Computed values

## monoclinic Ag₁₀Cu₂Sn₃Sb [Pm, #6], -1.6% [010] uniaxial strain
MACE-MPA-0 (machine-learned potential) results
volume: 19 A^3/atom

## tetragonal ordered W₀.₅Mo₀.₅O₂ [I4̄m2, #119], under 5 GPa
PET-MAD-S 1.6 (machine-learned potential) results
volume: 10 A^3/atom

## SnGe7 [Pmm2]
rSCAN results
remark: doubtful: it includes the strain energy of another functional's geometry
E_form: 0.0 eV atom⁻¹

## rhombohedral C [R3̄m, #166]
rev-vdW-DF2 results
cell length a: 2.468 angstrom
cell length c: 20.29 angstrom
theoretical density: 2.236 g/cm3
⟨d_NN⟩: 1.425 angstrom
minimum distance from C to its nearest neighbors: 1.425 angstrom
maximum first-shell C–neighbour separation r_max: 1.425 angstrom
expt.: C (phase not stated): density = 3.5 g/cm³ (293 K, higher of two allotrope values)

## In7P5As2 [C2], C2 order with 48% unlike pairs
DFT-r2SCAN results
volume: 26 A^3/atom

## cubic Co₃RhAl₄ [Im3̄m, #229], under biaxial strain of -2.25% in the (110) plane, other dimensions fixed
DFT-PBE results
remark: doubtful
strain energy: 18.65 meV atom⁻¹

## Nb2MnCoSb2 [R3m]
DFT-PBE results
m_e*: 0.30 m_e

## alpha-GeSe [Pnma, #62], (100)-plane biaxial strain: +1%
rVV10 results
maximum first-shell Ge–neighbour separation r_max: 2.649 angstrom
out-of-plane strain ε_⊥ for the (100) orientation: -0.509 %

## CdZnS2 [P3m1], +3% biaxial strain in the (0001) plane, other dimensions held
PBE+U results
hole conductivity effective mass (directional harmonic mean): 0.430 m_e

## MoSeTe [P63mc]
BLYP results
remark: doubtful: it includes the strain energy of another functional's geometry
ΔE relative to the C2/m configuration: 20.54 meV atom⁻¹

## zinc blende InSb [F4̄3m, #216]
PET-MAD-S 1.6 (machine-learned potential) results
hardness (Vickers, empirical estimate): 3.227 GPa
longitudinal sound speed in the polycrystalline material: 3.604 km s⁻¹
polycrystalline transverse sound velocity: 1.951 km s⁻¹
elastic-constant Debye temperature T_D: 198.2 K
expt.: Vickers hardness = 220 kgf/mm² (sphalerite, square pyramid, H50), longitudinal speed of sound = 3.4 km/s, transverse speed of sound = 1.91 km/s (293 K), Debye temperature = 202 K

## LiMn3Fe2O8 [R3m], at 6 GPa
DFT-PBE results
electronic DOS in a window of about ±0.4 eV centered on the Fermi energy: 0.497 states/eV per atom
spin polarization around the Fermi energy: -96.13 %
maximum local spin moment: 3.078 Bohr magnetons

## trigonal ordered CdS₀.₅Se₀.₅ [P3m1, #156]
DFT-PBE results
m_e*: 0.08 m_e

## trigonal Ga₂AlAs₃ [P3m1, #156], (0001)-plane biaxial strain: -1.5%
RPBE+D3(BJ) results
calculated VBM–CBM gap: 0.9 eV

## tetragonal ordered W₀.₇₅Mo₀.₂₅O₃ [P4/mmm, #123], -1% [100] uniaxial strain
DFT (LDA) results
remark: doubtful: the gap is so narrow that the bands may be crossed or inverted
calculated smallest direct gap: 0.115 eV

## cubic BaHg [Pm3̄m, #221]
DFT-r2SCAN results
electronic DOS in a window of about ±0.2 eV centered on the Fermi energy: 0.702 states/eV per atom
mean magnitude of the group velocity on the Fermi surface: 6.755 10⁵ m/s

## CdI2-type PtSe₂
optB88-vdW results
remark: doubtful: it relaxed to a cell whose proportions differ from the given one's by over 8%
volume: 22 A^3/atom
expt.: volume = 20.18 Å³/atom (diffraction)

## trigonal TiPt₂Se₆ [P3̄m1, #164], (0001)-plane biaxial strain: +1.2%
GFN1-xTB (tight binding) results
volume: 19 A^3/atom

## rhombohedral CdGeP₂ [R3m, #160]
DFT-PBEsol results
remark: doubtful
mean magnitude of the group velocity on the Fermi surface: 3.640 10⁵ m/s

## tetragonal AlPO₄ [I4̄, #82]
PBE+D3 results
calculated VBM–CBM gap: 5.9 eV
expt.: AlPO4 (phase not stated): optical gap = 8.1 eV

## CsCl-type RuSi, under biaxial strain of +2% in the (001) plane, other dimensions fixed
RPBE results
strain energy: 17.66 meV atom⁻¹
direction-averaged in-plane stress σ_ip (positive for tension): 10.71 GPa

## orthorhombic ordered Mg₀.₇₅Cd₀.₁₂₅Zn₀.₁₂₅Se [Cmmm, #65]
DFT (LDA) results
remark: without LO-TO splitting
highest-frequency Γ mode without LO–TO splitting: 301 cm⁻¹

## orthorhombic Nb₃CrN₄ [Imm2, #44]
DFT-r2SCAN results
Fermi-level density of states: 0.352 states/eV per atom

## rhombohedral GaScAl₂O₆ [R3, #146]
DFT (LDA) results
calculated VBM–CBM gap: 4.6 eV

## rhombohedral ordered NiGe₀.₂₅Si₀.₇₅ [R3, #146], (112̄0)-plane biaxial strain: -1%
DFT-r2SCAN results
calculated VBM–CBM gap: 0.0 eV

## rhombohedral TiCrCN [R3m, #160]
DFT-PBEsol results
remark: not the ground state
magnetization M: 0.4 μB/atom

## trigonal Au₂CoIn [P3m1, #156], with the lattice vectors of Au₂AgIn
DFT-PBE results
magnetization M: 0.4 μB/atom

## SnSi13 [R3], on the lattice of GeSi13
PET-OMAD-S (machine-learned potential) results
bulk modulus B: 95 GPa

## cubic KCuH₃ [Pm3̄m, #221]
PET-OMat-S (machine-learned potential) results
G_VRH: 40.70 GPa
VRH Young's modulus: 98.44 GPa
elastic constant C11: 89.32 GPa
elastic constant C12: 40.02 GPa
elastic constant C44: 56.95 GPa
Poisson's ratio from the Hill-averaged bulk and shear moduli: 0.209

## orthorhombic ordered LiCl₀.₇₅Br₀.₂₅ [Cmmm, #65], -2% [100] uniaxial strain
DFT-PBE results
maximum first-shell Cl–neighbour separation r_max: 2.640 angstrom
average transverse strain: 0.479 %

## monoclinic Ti₃Ni₃Al₂ [Pm, #6], (001)-plane biaxial strain: +1%
DFT-PBEsol results
cell length a: 5.111 angstrom
cell parameter along the b axis: 4.212 angstrom
cell length c: 5.279 angstrom
theoretical density: 5.789 g/cm3
⟨d_NN⟩: 2.516 angstrom
minimum distance from Al to its nearest neighbors: 2.488 angstrom

## L1₂-ordered AgPt₃, under uniaxial strain of -4.5% in the [001] direction, other dimensions fixed
PW91 results
electronic DOS in a window of about ±0.2 eV centered on the Fermi energy: 0.864 states/eV per atom
mean magnitude of the group velocity on the Fermi surface: 4.402 10⁵ m/s